Compound; Symmetry; System; experimental value; Method; Remark; Result
TaNbMo2As4; Pm; -1.2% biaxial strain in the (001) plane; -; PBE; -; "density of states within about 0.2 eV of the Fermi energy 0.584 states/eV per atom; E_strained − E_unstrained 3.083 meV per atom; mean in-plane normal stress in the tension-positive convention -2.348 GPa"
rhombohedral antimony; R-3m; -0.75% uniaxial strain along [1-100]; -; PBE; -; "E_strained − E_unstrained 0.358 meV per atom; longitudinal stress in uniaxial tension (+) or compression (−) -0.460 GPa"
B-tantalum pentoxide; C2/c; -; Ta2O5 (Amm2): band gap 4.0 eV (powder, diffuse reflectance); LDA; -; calculated bandgap 3.1 eV
β-silicon carbide; -; -2% biaxial strain in the (111) plane; unstrained SiC (F-43m): volume 10.35 Å³/atom (diffraction); EDIP (force field); -; atomic volume 10 Å³/atom
MnCoNi2; Pmmm; -; -; PW91; -; "density of states within about 0.4 eV of the Fermi energy 1.188 states/eV per atom; maximum atom-resolved spin moment 2.871 Bohr magnetons"
Ge2SbInTe5; P3m1; -; -; PBEsol; -; density of states within about 0.4 eV of the Fermi energy 0.269 states/eV per atom
MnVS3; C2/m; -; -; rev-vdW-DF2; -; net magnetization 0.0 μ_B/atom
InAl3N4; Pm; on the lattice of InGa3N4; -; LDA; -; calculated bandgap 1.7 eV
Au3Cu5Sb8; P-3m1; -; -; SevenNet-0 (machine-learned potential); without LO-TO splitting; ω_max(Γ) 195 1/cm
CdZnGa4O8; C2/m; -0.5% biaxial strain in the (001) plane; -; PBE; -; atomic volume 11 Å³/atom
GaP (gallium phosphide); R-3m; -; "GaP (F-43m): longitudinal speed of sound 6.32 km/s (298 K), transverse speed of sound 3.75 km/s; GaP (zincblende, F-43m): Debye temperature 460 K (0 K)"; PBEsol; -; "longitudinal sound speed in the polycrystalline material 5.991 km s⁻¹; v_t (polycrystal) 3.569 km s⁻¹; elastic Debye temperature θ_D 432.2 K"
Ba2ZrTiO6; P4mm; -1% biaxial strain in the (110) plane; -; PBEsol; -; "E_strained − E_unstrained 2.609 meV per atom; mean in-plane normal stress in the tension-positive convention -3.063 GPa"
LiInO2 (lithium indium oxide); P4/mmm; at 5 GPa; -; vdW-DF2; -; "density of states within about 0.2 eV of the Fermi energy 0.151 states/eV per atom; ⟨v_F⟩ 2.257 10⁵ m/s"
MgZn4O5; Imm2; +2.4% uniaxial strain along [010], other dimensions held; -; r2SCAN; -; m_e* 0.23 m0
BaTiO3; P4mm; on the lattice of PbTiO3; unstrained BaTiO3 (perovskite, P4mm): static permittivity 1700 (ceramic); revPBE+U; -; static dielectric constant ε_0 29
TiRu2Al; P4/mmm; -; -; WC; -; "density of states within about 0.2 eV of the Fermi energy 0.627 states/eV per atom; ⟨v_F⟩ 3.874 10⁵ m/s"
SbNbC2; -; sheet; -; LDA+U; doubtful; electron affinity 5.4 eV
InTe (indium monotelluride); P63/mmc; -; -; PBEsol; doubtful; "density of states within about 0.2 eV of the Fermi energy 0.549 states/eV per atom; ⟨v_F⟩ 4.895 10⁵ m/s; energy relative to the I4/mcm phase 84.10 meV per atom"
In2Al2PSb3; R3m; -; -; r2SCAN; -; density of states within about 0.2 eV of the Fermi energy 0.028 states/eV per atom
SnPbSSe; -; two-dimensional structure, +0.75% biaxial strain in its plane; -; HSE06@PBE; doubtful; IP 3.8 eV
NiCu2Al; P2/m; -; -; PBE; -; "cell length a 4.227 angstrom; b 2.726 angstrom; cell length c 4.363 angstrom; volumetric mass density 7.283 g/cm^3; average nearest-neighbor distance 2.515 angstrom; lattice parameter β (conventional cell) 105.2 degrees"
W6MoN7; Cm; +1% uniaxial strain along [010]; -; PBE; -; "cell length a 7.613 angstrom; b 2.896 angstrom; cell length c 13.17 angstrom; volumetric mass density 14.83 g/cm^3; average nearest-neighbor distance 2.179 angstrom; shortest bond length from N to its first coordination sphere 2.146 angstrom"
Mg7Ti; P-6m2; -; -; EAM (force field); -; atomic volume 22 Å³/atom
VPtTe4; P2/m; -; -; r2SCAN+rVV10; doubtful: it includes the strain energy of another functional's geometry; formation enthalpy -0.4 eV atom⁻¹
ZrNb2CN2; Immm; -; -; MACE-MPA-0 (machine-learned potential); -; formation enthalpy -1.1 eV atom⁻¹
MnZnS2; Cm; +1% biaxial strain in the (010) plane; -; HSE06; -; maximum atom-resolved spin moment 4.361 Bohr magnetons
Li2MnNb2O7; I4/mmm; -; -; PBE+U; -; net magnetization 0.0 μ_B/atom
L12 Pt3Zn; Pm-3m; -; -; PET-MAD-S 1.6 (machine-learned potential); -; incompressibility 210 GPa
iron vanadate-II; -; +1.5% shear strain between [001] and [010]; -; PBE; not the ground state; net magnetization 0.8 μ_B/atom
CdZnTe2; P3m1; +3% biaxial strain in the (0001) plane, other dimensions held; -; PBEsol; -; lowest ω_opt(Γ) (< 0 if imaginary) 35.77 1/cm
NaLaTi2O6; P4/mmm; -; -; PBEsol; -; atomic volume 12 Å³/atom
SrTiO3 (strontium titanate); P4mm; -; SrTiO3 (cubic perovskite, Pm-3m): band gap 3.25 eV; GW (G0W0@PBE); -; calculated bandgap 3.4 eV